Calculated properties

With DFT (PBE), we obtain for K4DyNi2Se6 (space group #5) a lattice constant a of 7.351 Å, a lattice constant b of 12.67 Å, a lattice constant c of 8.485 Å and a β of the conventional cell of 107.0 °. Calculations on zinkosite (ZnSO<sub>4</sub>) (-3% equibiaxial strain in (100)) with DFT (PBE) yield a lattice constant a of 8.881 Å, a lattice constant b of 6.629 Å, a lattice constant c of 4.700 Å, a density of 3.875 g/cm³, a mean distance to the nearest neighbour of 1.570 Å and a shortest distance from Zn to its first shell of neighbours of 1.990 Å. In experiments on ZnSO4 (Pnma), a = 8.604, b = 6.746, c = 4.774 Å (diffraction, on the paper's own axes). In experiments on unstrained ZnSO4 (zinkosite, Pnma), the density is 3.883 g/cm³ (298 K). With DFT (PBE), we obtain for Zn<sub>2</sub>GaAl<sub>3</sub>O<sub>8</sub> (space group Cm) (uniaxial strain ε = -2% along [001]) a lattice constant a of 17.40 Å, a lattice constant b of 3.156 Å, a lattice constant c of 5.293 Å, a density of 4.705 g/cm³, a mean distance to the nearest neighbour of 1.913 Å and a shortest distance from Ga to its first shell of neighbours of 1.827 Å. With DFT (PBEsol), we obtain for HfWO<sub>5</sub> (space group Pmn2<sub>1</sub>) (+0.5% equibiaxial strain in (010)) a lattice constant a of 3.854 Å, a lattice constant b of 3.893 Å, a lattice constant c of 13.28 Å, a density of 7.375 g/cm³, a mean distance to the nearest neighbour of 1.896 Å and a shortest distance from Hf to its first shell of neighbours of 1.964 Å. Calculations on VNbO<sub>4</sub> (space group P-42<sub>1</sub>m) (spin polarization neglected) with DFT (PBEsol) yield a lattice constant a of 4.702 Å, a lattice constant c of 5.760 Å, a density of 5.419 g/cm³ and a mean distance to the nearest neighbour of 1.950 Å. Calculations on Ba<sub>2</sub>ZrSnO<sub>6</sub> (space group Fm-3m) (at a pressure of 6 GPa) with DFT (PBEsol) yield a lattice constant a of 8.201 Å, a density of 6.991 g/cm³, a mean distance to the nearest neighbour of 2.216 Å and a mean distance from the Zr site to its 6 nearest neighbours of 2.057 Å. Calculations on Fe<sub>5</sub>B<sub>2</sub>Si (space group I4/mcm) (-2.4% equibiaxial strain in (001)) with DFT (PBE) yield a lattice constant a of 5.375 Å, a lattice constant c of 10.57 Å, a density of 7.157 g/cm³, a mean distance to the nearest neighbour of 2.082 Å, a shortest distance from Si to its first shell of neighbours of 2.334 Å and a longest distance from Si to its first shell of neighbours of 2.642 Å. Measurements on unstrained Fe5B2Si (tetragonal Cr5B3-type, I4/mcm) find a = 5.556, c = 10.348 Å (X-ray powder diffraction). Calculations on ZnSiN2 (space group R3m) with DFT (PBE) yield a lattice constant a of 3.086 Å, a lattice constant c of 15.69 Å, a density of 4.678 g/cm³ and a mean distance to the nearest neighbour of 1.790 Å. Calculations on BaSeO<sub>4</sub> (space group F-43m) (at a pressure of 2.5 GPa) with DFT (PBEsol) yield a lattice constant a of 7.459 Å, a density of 4.487 g/cm³, a mean distance to the nearest neighbour of 1.894 Å, a shortest distance from Ba to its first shell of neighbours of 3.085 Å, a longest distance from Ba to its first shell of neighbours of 3.085 Å and a change in volume of -4.789 %. Calculations on Ti<sub>7</sub>NiSi<sub>8</sub> (space group Cm) (at a pressure of 16 GPa) with DFT (PBE) yield a lattice constant a of 9.670 Å, a lattice constant b of 7.064 Å, a lattice constant c of 6.278 Å, a density of 4.790 g/cm³, a mean distance to the nearest neighbour of 2.401 Å and a shortest distance from Si to its first shell of neighbours of 2.327 Å. Calculations on SnGe<sub>3</sub>Te<sub>4</sub> (space group Cm) with DFT (PBEsol) yield a lattice constant a of 7.442 Å, a lattice constant b of 4.220 Å, a lattice constant c of 14.12 Å, a density of 6.455 g/cm³, a mean distance to the nearest neighbour of 2.862 Å and a β of the conventional cell of 100.8 °. Calculations on CoNiGeSi (space group Pmn2<sub>1</sub>) (uniaxial strain ε = -2.25% along [100]) with DFT (PBE) yield a lattice constant a of 3.179 Å, a lattice constant b of 5.378 Å, a lattice constant c of 5.914 Å, a density of 7.172 g/cm³, a mean distance to the nearest neighbour of 2.307 Å and a shortest distance from Si to its first shell of neighbours of 2.261 Å.